Calculated properties

Within SevenNet-0 (machine-learned potential), V6GeGa (Pm-3) is found to have a volume of 13.6 Å³ per atom.
When NaF (Fm-3m) is measured, the volume is 12.44 Å³/atom (303 K, diffraction). rocksalt sodium fluoride (Fm-3m) was studied in PBE+D3, where its volume equals 12.4 Å³ per atom.
HfZrCN (P-6m2) (biaxially strained by -2% in the (0001) plane) was studied in MACE-MPA-0 (machine-learned potential), where its volume equals 12.1 Å³ per atom.
MoWO5 (I4mm) was studied in PET-OMat-S (machine-learned potential), where its volume equals 18.7 Å³ per atom.
Within PBE, AgCu7O4 (R-3m) (-3% [1-100] uniaxial strain) is found to have a volume of 14.0 Å³ per atom.
BaPbSn2O6 (I-42m) (biaxially strained by -1.5% in the (001) plane) was studied in SevenNet-0 (machine-learned potential), where its volume equals 14.1 Å³ per atom.
Within PET-MAD-S 1.6 (machine-learned potential), W2HfSnTe8 (C2/m) is found to have a volume of 30.3 Å³ per atom.
Within LDA, Ta4RuAl11 (C222) is found to have a volume of 15.2 Å³ per atom.
Within PBE, GST-225 (P-1) (ordering with P-1 symmetry, 50% of pairs unlike) is found to have a volume of 32.9 Å³ per atom.
Cs3CuO (P6_3/mmc) (+0.5% [1-100] uniaxial strain) was studied in PBEsol, where its volume equals 36.7 Å³ per atom.
As measured, unstrained RuAl (Pm-3m) has a volume of 13.39 Å³/atom (diffraction). CsCl-type ruthenium monoaluminide (+2% [111] uniaxial strain) was studied in PET-OMAD-S (machine-learned potential), where its volume equals 13.3 Å³ per atom.
Within PBEsol, ordered MgS0.6Se0.4 (R3m) is found to have a volume of 23.9 Å³ per atom.
ZrSiGe2 (P-4m2) was studied in PBEsol, where its volume equals 24.5 Å³ per atom.
Within PBEsol, Cd2GaTaP4 (Pmm2) is found to have a volume of 23.0 Å³ per atom.
Measurements on Nb (Im-3m) find a volume of 17.98 Å³/atom (diffraction). body-centered cubic niobium metal was studied in optB88-vdW, where its volume equals 18.3 Å³ per atom.
Within PET-MAD-S 1.6 (machine-learned potential), SnZnSe2 (R-3m) is found to have a volume of 22.7 Å³ per atom.
CuAu-ordered Ga0.5Al0.5N (biaxially strained by -1.5% in the (110) plane) was studied in PBE+D3(BJ), where its volume equals 11.1 Å³ per atom.
In experiments on unstrained Mo3TlTe3 (P63/m), the volume is 25.20 Å³/atom (diffraction). Mo3TlTe3 (P6_3/m) (-2.4% [0001] uniaxial strain) was studied in PET-MAD-S 1.6 (machine-learned potential), where its volume equals 26.7 Å³ per atom.
Within PBEsol, CdZnO2 (P-4m2) (-2.4% biaxial strain in the (001) plane) is found to have a volume of 13.7 Å³ per atom.
Within PBEsol, BNO4 (I-4) is found to have a volume of 8.1 Å³ per atom.
BiSbSTe2 (Cm) (biaxially strained by -0.8% in the (100) plane) was studied in PBE+D3(BJ), where its volume equals 29.4 Å³ per atom.
Within PET-OMat-S (machine-learned potential), RuMoWTiO8 (Pm) (remark: doubtful: it relaxed to a cell whose proportions differ from the given one's by over 8%) is found to have a volume of 11.5 Å³ per atom.
Within PBE+D3(BJ), SnZrSSe3 (Pm) is found to have a volume of 24.7 Å³ per atom.
PbGeMo2Te6 (R3) (+2% biaxial strain in the (0001) plane) was studied in rev-vdW-DF2, where its volume equals 30.2 Å³ per atom.
Within PBE+U, Mn2V2CrO8 (Cmce) is found to have a volume of 12.4 Å³ per atom.
Within PBE+D3(BJ), Re2WTiTe8 (Pm) (P = 1.5 GPa) is found to have a volume of 23.5 Å³ per atom.
In the lab, unstrained GaN (P63mc) shows a volume of 11.52 Å³/atom (diffraction). Within PBE, rocksalt gallium(III) nitride (Fm-3m) (-0.8% [111] uniaxial strain) is found to have a volume of 9.7 Å³ per atom.
ordered In0.8Ga0.2Sb (Imm2) (+1.2% [001] uniaxial strain) was studied in PET-OMAD-S (machine-learned potential), where its volume equals 33.4 Å³ per atom.
Within PBE, ScBa2NbO6 (P4/mmm) (biaxially strained by +3% in the (001) plane) is found to have a volume of 14.9 Å³ per atom.
CrIr3 (Pm-3m) was studied in PBEsol, where its volume equals 13.5 Å³ per atom.
AlBNAs (P-6m2) was studied in LDA, where its volume equals 14.8 Å³ per atom.
SrSbSe2F (P4/nmm) (biaxially strained by +1.2% in the (001) plane) was studied in revPBE+D3(BJ), where its volume equals 23.9 Å³ per atom.